PbSb2O6 (P-31m) | GGA-PBEsol | calculated E_g 1.89 eV [expt.: optical gap = 3.54 eV (taking the edge as indirect, at an unstated temperature, by diffuse reflectance, on a powder)]
Ta2O5, (010)-oriented film, about 13 Å thick, with S for the outermost O | GGA-PBEsol | mean density of states in a window of roughly ±0.2 eV centred on E_F 0.281 states/eV per atom